DFT results

When unstrained Fe (Im-3m) is measured, the band gap is 0 eV (a metal, no gap).
Q: What does PBE give for hcp iron in P6₃/mmc (uniaxial [112̄0] strain of +1.5%) (remark: doubtful)?
A: The theoretical band gap is 0.00 eV.

Measurements on unstrained HfO2 (monoclinic, P21/c) find a band gap of 6.0 eV (approximate).
Q: What does GW (G₀W₀@PBE) give for t-hafnia (ε_biax = -3% in the (110) plane, all other strains zero)?
A: The theoretical band gap is 6.17 eV.

Experimentally, unstrained ZnGeN2 (Pna21) has a band gap of 3.42 eV (powder).
Q: What does PBEsol give for orthorhombic zinc germanium nitride (ε_biax = +3% in the (001) plane, all other strains zero)?
A: The theoretical band gap is 1.46 eV.

In the lab, GaInO3 (β-Ga2O3 type, C2/m) shows a band gap of 3.3 eV (approximate).
Task: estimate the PBEsol result for GaInO3 in R-3.
Answer: theoretical band gap 1.74 eV

Task: estimate the MS2 result for WMo3SeTe7 in P3m1.
Answer: theoretical band gap 0.51 eV

Q: What does PBEsol give for trigonal WSiC₂ in P3m1 (under biaxial strain of -0.5% in the (0001) plane)?
A: The theoretical band gap is 0.00 eV.

Task: estimate the HSE06@PBE result for rhombohedral CdK₄As₂ in R3̄m.
Answer: theoretical band gap 1.25 eV

Task: estimate the HSE06@PBE result for triclinic SiSSe in P1.
Answer: theoretical band gap 3.50 eV

Task: estimate the PBE0@PBE result for monoclinic La₈N₄Te₃Se₃ in Pm.
Answer: theoretical band gap 2.08 eV

Task: estimate the r2SCAN+D3(BJ) result for monoclinic W₂SSe₃ in C2/m (shear strain of +1.5% between the [010] and [100] directions).
Answer: theoretical band gap 1.06 eV

Measurements on In0.5Ga0.5N (alloy, wurtzite, P63mc) find a band gap of 1.75 eV (film, 295 K, optical absorption).
Q: What does HSE06@PBE give for orthorhombic InGaN₂ in Pmc2₁ (Pm site ordering, fraction of unlike pairs = 67%)?
A: The theoretical band gap is 1.69 eV.

Task: estimate the PBE result for Cd3Pb5O8 in Imm2.
Answer: theoretical band gap 1.44 eV